First-principles data

PET-OMat-S (machine-learned potential) gives LaMn2Ge2N (Cmmm) a formation energy per atom of -0.54 eV atom⁻¹.
LDA+U predicts that H4NiO2F2 (C2/m) has a maximum local spin moment of 1.718 Bohr magnetons.
AM05 predicts that AgCuAu2Sn2 (Immm) (-1% [100] uniaxial strain) (remark: doubtful: it relaxed to a cell whose proportions differ from the given one's by over 8%) has a near-Fermi-level density of states (DOS, window half-width ≈ 0.2 eV) of 0.327 states/eV per atom, an E(ε) − E(0) of 0.021 meV per atom and a uniaxial stress (+ tensile, − compressive) of -0.194 GPa.
vdW-DF2 gives AlB4N5 (Imm2) a calculated energy band gap of 3.92 eV.
DFT (LDA) gives D03 Fe3Ge ((110) in-plane biaxial strain of +2%) a near-Fermi-level density of states (DOS, window half-width ≈ 0.2 eV) of 0.810 states/eV per atom, an average vF of 2.745 10⁵ m/s, a degree of spin polarisation around EF of -23.54 % and a maximum local spin moment of 2.550 Bohr magnetons. When unstrained Fe3Ge (Pm-3m) is measured, the ordered moment is 2.2 μB (for Fe, by magnetisation measurements).
SevenNet-0 (machine-learned potential) gives Ti3CrAl2C2 (P3m1) an atomic volume of 13.2 Å3/atom.
PET-OMat-S (machine-learned potential) gives Fe3Ir (P4/mmm) a K0 of 181 GPa.
PET-OMat-S (machine-learned potential) gives Al4SnSiTe2 (I-4) an atomic volume of 29.0 Å3/atom.
DFT (r2SCAN) predicts that stannite copper cadmium tin selenide (-2% [100] uniaxial strain) has an atomic volume of 24.5 Å3/atom. In the lab, unstrained Cu2CdSnSe4 (I-42m) shows a volume of 24.26 Å³/atom (diffraction).
DFT-PBEsol predicts that Sb2O2Se (Immm) (under 1 GPa) has a calculated energy band gap of 0.00 eV.
DFT-PBEsol predicts that Mo2Sb3 (R-3c) has a frequency of the lowest Γ-point optical mode (negative values denote imaginary frequencies) of 57.56 cm-1.
WC predicts that iron (Fe) (Fm-3m) (+0.5% [111] uniaxial strain) has a near-Fermi-level density of states (DOS, window half-width ≈ 0.2 eV) of 1.613 states/eV per atom, an average vF of 3.773 10⁵ m/s and a degree of spin polarisation around EF of -9.25 %.
rVV10 gives ordered Al0.5Ga0.5Te (Cm) (remark: doubtful) an electron band mass of 0.25 m₀.
DSH predicts that CH3N3O2Se (P-1) (under 8 GPa) has a calculated direct gap Eg,dir of 6.655 eV.
MACE-MPA-0 (machine-learned potential) gives plutonium (Pu) (Fddd) ((010) in-plane biaxial strain of +1.2%) an atomic volume of 17.8 Å3/atom. As measured, unstrained Pu (P21/m) has a volume of 20.03 Å³/atom (diffraction).
evGW0@r2SCAN gives ZrAs2O6F2 (P-3m1) (-1.2% uniaxial strain along [0001]) a calculated direct gap Eg,dir of 7.286 eV.